Simulation summary

When O6 Pb2 Ta1 Ti1 (Fm3̄m, No. 225) is calculated with DFT-PBE, the average volume per atom is 13.1 Å³/atom. When Pb2SnS2Te (I4mm) is calculated with DFT-PBE, the average volume per atom is 30.7 Å³/atom. When In3GaO6 (R3) is calculated with DFT-PBE, the average volume per atom is 12.4 Å³/atom. We ran rev-vdW-DF2 on C4 Ge1 Si3 Sn2 (P3m1, No. 156) and found that its average volume per atom is 14.6 Å³/atom. When Ba1 O6 Pb1 Zr2 (Pm, No. 6) is calculated with DFT-PBEsol, the average volume per atom is 14.6 Å³/atom. We ran PET-MAD-S 1.6 (machine-learned potential) on Mo2 Nb1 W3 (Amm2, No. 38) (+2.25% uniaxial deformation along [010]) and found that its average volume per atom is 16.3 Å³/atom. In the lab, unstrained SnO (P4/nmm) shows a volume of 18.13 Å³/atom (296 K, diffraction). We ran revPBE+D3(BJ) on tetragonal tin(II) oxide (biaxial ε∥ = +1.6%, (001) plane) and found that its average volume per atom is 17.9 Å³/atom. As measured, GaHO2 (Pnma) has a volume of 8.21 Å³/atom (303 K, diffraction). We ran DFT-PBE on tsumgallite (GaHO₂) and found that its average volume per atom is 8.6 Å³/atom.